DFT results

As5 In6 Sb1 in Pmm2; r²SCAN (remark: without LO-TO splitting); top zone-centre optical mode: 224 cm-1
Al1 Co2 Cu1 in Fm-3m, constrained to the Rh₂CuAl lattice; HSE (remark: doubtful); frequency of the lowest Γ-point optical mode (negative values denote imaginary frequencies): 179.5 cm-1
Al4 As1 P1 Sb2 in Amm2; SevenNet-0 (machine-learned potential); formation enthalpy: -0.34 eV/atom
rutile SnO2 in P42/mnm, -1.5% uniaxial strain along [110]; PET-OMAD-S (machine-learned potential); κl,avg (300 K): 35.96 W m-1 K-1; basal-plane (⊥ c) lattice thermal conductivity at T = 300 K: 30.63 W m-1 K-1; lattice thermal conductivity κL along c at 300 K: 46.63 W m-1 K-1; direction-averaged lattice contribution to the thermal conductivity at 300 K with every element isotopically pure: 37.78 W m-1 K-1; vs measured: unstrained SnO2 (P42/mnm): thermal conductivity = 30.3 W/(m K) (ceramic, 311 K, 98% SnO2, bulk density 6.62 g/cm3), thermal conductivity = 98 W/(m K) (along c, 300 K); unstrained SnO2 (rutile, P42/mnm): thermal conductivity = 55 W/(m K) (in the basal plane)
In1 N4 Sc3 in P4/mmm, +1% [001] uniaxial strain; HSE; computed min. direct gap: 1.398 eV
Mg2 N3 P1 in Cmc2₁, +2% biaxial strain in (100), no Poisson relaxation; GGA-PBEsol; strain-induced change in total energy: 9.175 meV per atom; average in-plane stress (σxx + σyy)/2 (tensile > 0): 6.538 GPa
Co1 Fe2 Ni2 Pt1 in P4mm, (110)-plane biaxial strain: -0.8%; GGA-PBEsol; frequency of the lowest Γ-point optical mode (negative values denote imaginary frequencies): 79.94 cm-1
Si1 Sn1 Ti2 in I-4m2, constrained to the Ti₂AlSn lattice; r²SCAN; mean nearest-neighbour (NN) spacing: 2.804 Å; average distance from the Si site to its 12 nearest neighbors: 2.932 Å
Mg1 Se3 Te1 Zn3 in P3m1, (11-20)-plane biaxial strain: -0.5%; DD-r2SCANH; computed min. direct gap: 1.958 eV
Hg1 Li2 Mg1 N2 in R3m; GGA-PBEsol; V/N: 11.7 Å3/atom
B3 N2 P1 in Imm2, (100)-plane biaxial strain: +1.2%; BLYP; V/N: 8.3 Å3/atom
MgNb2O6 in C2/m; MACE-MPA-0 (machine-learned potential); arithmetic mean of the Voigt and Reuss shear moduli: 43.17 GPa; VRH-averaged elastic modulus E: 113.3 GPa; Voigt-Reuss-Hill Poisson ratio ν_VRH: 0.313; speed of sound (longitudinal, polycrystalline): 6.036 km s⁻¹; S-wave velocity of the polycrystalline material: 3.151 km s⁻¹; Debye temperature from elastic wave velocities: 446.5 K
Y2NiZn in Amm2; SevenNet-l3i5 (machine-learned potential); formation enthalpy: -0.38 eV/atom
As1 Cu3 Te4 in P-43m, at 0.5 gigapascals; r²SCAN (remark: without LO-TO splitting); top zone-centre optical mode: 191 cm-1
BiY3Se6 in Pm; LDA (remark: doubtful); harmonic mean of the directional hole effective masses: 1.106 m0
Se4 Sn3 Sr1 in Cmmm; CAM-B3LYP; computed Eg: 2.55 eV